Calculated properties

B1 SrTe by DFT-PBEsol -> bulk modulus 36 GPa; vs measured: bulk modulus = 40 GPa (powder, high-pressure X-ray diffraction)
(100)-oriented Ti$_{3}$MoN$_{2}$ surface (space group Imm2), 4.1 Å thick by DFT-PBE -> density of states within about 0.2 eV of the Fermi level 0.806 states/eV per atom
LiScO2 (space group P41212), (001) surface, 9.9 Å film by DFT (LDA) -> ionization energy 5.4 eV
VO$_{2}$ (space group Pnma), neutral point defect F$_{\mathrm{i}}$, 24-atom simulation cell, V-rich chemical potentials by MS2 (remark: doubtful: it includes the strain energy of another functional's geometry) -> formation energy -2.7 eV
(10$\bar{1}$0)-oriented ordered Sn$_{0.5}$Si$_{0.5}$C surface (space group P6$_{3}$mc), 8.7 Å thick by DFT-PBE -> work function 4.8 eV
SrCaFe$_{4}$As$_{4}$ (space group Cmmm) by DFT (LDA) (remark: doubtful: it includes the strain energy of another functional's geometry) -> energy of mixing from SrFe2As2 and CaFe2As2 in the I4/mmm structure 11.08 meV/atom
Hf3TiC4 (space group R-3m), (11-20) surface, 6.4 Å film by DFT-PBE -> density of states within about 0.2 eV of the Fermi level 0.227 states/eV per atom
TaRuNiAl (space group P4mm), (110) surface, 6.4 Å film by DFT-PBE -> surface energy 1.9 J/m²